Calculated properties

MgZn3Te4 (magnesium zinc telluride) [I-42m, #121] was studied in HSEsol, where its calculated least direct gap equals 2.38 eV, its calculated band gap with spin-orbit coupling equals 2.07 eV, its density equals 5.20 g/cm³ and its energy above competing phases equals 12 meV/atom. Experiment gives MgZn3Te4 (alloy, F-43m) a band gap of 2.4 eV (UV-vis-NIR transmittance).
Na2VO3 [Pnma] was studied in HSE06 hybrid DFT, where its calculated least direct gap equals 3.66 eV.
Within HSE06 hybrid DFT, Sr4PbAs4 [P-43n] is found to have a calculated least direct gap of 0.95 eV.
Within HSE06 hybrid DFT, weberite calcium pyroantimonate is found to have a calculated least direct gap of 4.16 eV.
Within HSE06 hybrid DFT, Sc3CrO6 (scandium chromium oxide) [R-3, #148] is found to have a calculated least direct gap of 5.03 eV.
body-centered tetragonal lithium boronitride was studied in r2SCAN meta-GGA, where its calculated least direct gap equals 3.85 eV.
Ge1 Se2 Sn1 [Pmc21, #26] was studied in HSE06 hybrid DFT, where its calculated least direct gap equals 1.40 eV and its calculated band gap with spin-orbit coupling equals 0.99 eV.
Within HSEsol, GaTaO3 (gallium tantalum oxide) [C2/m, #12] is found to have a calculated least direct gap of 3.03 eV, a calculated band gap with spin-orbit coupling of 2.89 eV, a density of 5.95 g/cm³ and an energy above competing phases of 183 meV/atom.
Within HSE06 hybrid DFT, Cd1 Mg2 Se2 Te1 [P63mc, #186] is found to have a calculated least direct gap of 1.88 eV and a calculated band gap with spin-orbit coupling of 1.58 eV.
Br1 Mo1 O4 Sm1 [C2/m, #12] was studied in HSE06 hybrid DFT (remark: 4f levels left out), where its calculated least direct gap equals 3.15 eV and its calculated band gap with spin-orbit coupling equals 2.73 eV.
CaSnO3 [Cmcm] was studied in HSE06 hybrid DFT, where its calculated least direct gap equals 4.33 eV.
TmGaS3 (thulium gallium sulfide) [Ama2, #40] was studied in HSE06+D3 (remark: 4f levels left out), where its calculated least direct gap equals 2.83 eV and its calculated band gap with spin-orbit coupling equals 2.81 eV.
Within HSE06 hybrid DFT, MgHgS2 (magnesium mercury sulfide) [I-42d, #122] is found to have a calculated least direct gap of 2.26 eV and a calculated band gap with spin-orbit coupling of 2.25 eV.
defect chalcopyrite zinc gallium telluride [I-4, #82] was studied in HSE06 hybrid DFT, where its calculated least direct gap equals 1.99 eV and its calculated band gap with spin-orbit coupling equals 1.50 eV. When ZnGa2Te4 (I-4) is measured, the band gap is 1.35 eV (defect chalcopyrite, 298 K, structure uncertain) and the band gap is 1.35 eV (defect chalcopyrite, 298 K).
Within HSE06 hybrid DFT, Al2 Si1 Te1 [I-42d, #122] is found to have a calculated least direct gap of 1.58 eV and a calculated band gap with spin-orbit coupling of 1.45 eV.
Within HSE06 hybrid DFT, Sr2Ru3O10 (strontium ruthenium oxide) [P-1, #2] is found to have a calculated least direct gap of 1.63 eV.